DFT results

Formula & Symmetry & System & Method & Remark & Result & experiment \\
\hline
cubic CsRbPtI6 & F-43m & -0.8% (111) biaxial strain & DFT-r2SCAN & doubtful & direction-averaged hole mass mh (harmonic mean) 0.858 mₑ & - \\
hexagonal Y2MnFeO6 & P-6m2 & 16 GPa & DFT-PBEsol & not the ground state & cell length a 3.461 Å; lattice parameter c 10.83 Å; density 5.688 g cm⁻³; nearest-neighbor distance averaged over all atoms 1.916 Å; min. Fe–1NN distance 1.782 Å; d_max from Fe to its first coordination shell 1.998 Å & - \\
Fe2BSb & P21 & - & DFT-PBE & - & cell length a 4.078 Å; unit-cell parameter b 5.024 Å; lattice parameter c 5.466 Å; density 7.270 g cm⁻³; nearest-neighbor distance averaged over all atoms 2.171 Å; β (conventional cell) 94.71 deg & - \\
rhombohedral GaBAsP & R3m & +0.75% [1-100] uniaxial strain & rev-vdW-DF2 & - & lowest zone-center optical phonon frequency (negative if imaginary) 96.89 cm⁻¹ & - \\
GeSb2Se2Te2 & Pmm2 & - & PET-OMAD-S (machine-learned potential) & - & lowest zone-center optical phonon frequency (negative if imaginary) -96.87 cm⁻¹ & - \\
TlI & - & isolated sheet & SCAN & - & EA 2.46 eV & - \\
hexagonal LuPO4 & P6222 & - & MACE-MPA-0 (machine-learned potential) & - & E_f -3.17 eV per atom & LuPO4 (I41/amd): formation enthalpy = -1956 kJ/mol (powder, 298.15 K, oxide-melt solution calorimetry) \\
rhombohedral BeMg3Hg3S7 & R3m & +1% (0001) biaxial strain & DFT (LDA) & - & out-of-plane strain normal to (0001) -0.875 % & - \\
hexagonal TiNbC2 & P-6m2 & - & DFT-PBE & - & lowest zone-center optical phonon frequency (negative if imaginary) 140.0 cm⁻¹ & - \\
CdZnTe2 & R3m & - & DFT-PBEsol & - & density 5.786 g cm⁻³; nearest-neighbor distance averaged over all atoms 2.679 Å; cell length a 4.435 Å; lattice parameter c 21.89 Å; average distance from the Te site to its 4 nearest neighbors 2.725 Å & - \\
GeSi3C3Sn & P3m1 & -1% biaxial strain in the (0001) plane & GFN1-xTB (tight binding) & - & density of states N(E) averaged over approximately EF ± 0.4 eV 0.111 states/eV per atom; strain energy 3.010 meV atom⁻¹; mean in-plane stress (negative in compression) -3.348 GPa & - \\
tetragonal ordered Sn0.75Si0.25 & P-4m2 & - & PBE0 & - & computed E_gap 0.00 eV & - \\
tetragonal NiRhAl2 & P4/mmm & 12 GPa & DFT (LDA) & - & density of states N(E) averaged over approximately EF ± 0.2 eV 0.385 states/eV per atom & - \\
Cs4SnPI3 & P-6m2 & +0.5% uniaxial strain along [0001] & DFT-PBE & doubtful & strain energy 0.190 meV atom⁻¹ & - \\
cubic BiScO3 & Pm-3m & - & LAK & doubtful: it includes the strain energy of another functional's geometry & total-energy difference E − E_R3c 341.3 meV atom⁻¹ & - \\
tetragonal PbSn4S5 & I4/mmm & - & DFT-PBEsol & - & mean atomic volume 24.0 Å³/atom & - \\
monoclinic In2Ga5As2Sb5 & Cm & -1% (100) biaxial strain & PET-OMat-S (machine-learned potential) & - & strain energy 1.724 meV atom⁻¹; mean in-plane stress (negative in compression) -0.928 GPa & - \\
monoclinic Co2AgPd & P2/m & ferromagnetic & rSCAN & - & total magnetic moment per atom 1.03 μB per atom & - \\
orthorhombic HfTiN & Cmmm & -1.2% [010] uniaxial strain & MACE-MPA-0 (machine-learned potential) & - & strain energy 1.813 meV atom⁻¹; uniaxial stress (+ tensile, − compressive) -3.533 GPa & - \\
thortveitite-type Mn2P2O7 & - & +0.5% (100) biaxial strain & DFT (LDA) & - & total magnetic moment per atom 0.91 μB per atom & - \\
rhombohedral K5CuSb2 & R-3m & +2.4% (0001) biaxial strain & vdW-DF-cx & doubtful & direction-averaged hole mass mh (harmonic mean) 1.065 mₑ & - \\
cubic NbV4Mo & F-43m & - & DFT-PBEsol & - & mean atomic volume 14.3 Å³/atom & - \\
MnI2 & - & sheet, on the lattice of CrI2 & WC & - & maximum local spin moment 4.515 Bohr magnetons & - \\
orthorhombic ordered Ta0.5Nb0.5N & Imm2 & +3% (001) biaxial strain & DFT-PBEsol & - & strain energy 46.00 meV atom⁻¹; mean in-plane stress (negative in compression) 22.30 GPa & - \\
orthorhombic ZnSnS2 & Pmm2 & - & DFT-PBEsol & - & lowest zone-center optical phonon frequency (negative if imaginary) -99.18 cm⁻¹ & - \\
trigonal CrNiSe2 & P-3m1 & 5 GPa & DFT-r2SCAN & - & density of states N(E) averaged over approximately EF ± 0.2 eV 0.316 states/eV per atom; average vF 3.513 10⁵ m/s; DOS spin polarization near EF 99.08 %; maximum local spin moment 3.101 Bohr magnetons & - \\
In2Ga3AlN6 & Pm & +1.5% biaxial strain in the (001) plane & HSE06@PBE & - & computed E_gap 1.55 eV & - \\
trigonal PtNiAl3 & P3m1 & 4 GPa & CHGNet 0.3.0 (machine-learned potential) & - & mean atomic volume 14.7 Å³/atom & - \\
δ-GaSe & P63mc & - & PBE+D3(BJ) & - & density 5.045 g cm⁻³; nearest-neighbor distance averaged over all atoms 2.460 Å; cell length a 3.772 Å; lattice parameter c 31.79 Å; d_min(Ga–any atom) 2.444 Å & a = 3.755, c = 31.99 Å (4-layer polytype, crystal structure determination); GaSe (hexagonal (lamellar)): density = 5.01 g/cm³ \\
trigonal TiNb3Ru6Al2 & P-3m1 & - & DFT-PBE & doubtful & density of states N(E) averaged over approximately EF ± 0.4 eV 0.317 states/eV per atom & - \\
monoclinic ordered In0.4Ga0.6Sb & C2 & - & r2SCAN+SOC & - & computed E_gap 0.00 eV & In0.4Ga0.6Sb (alloy, F-43m): band gap = 0.4 eV (polycrystal, 300 K, electrical and optical) \\
ordered AlSe0.5S0.5 & - & isolated sheet, +3% in-plane biaxial strain & DFT (LDA) & - & lowest zone-center optical phonon frequency (negative if imaginary) 74.10 cm⁻¹ & - \\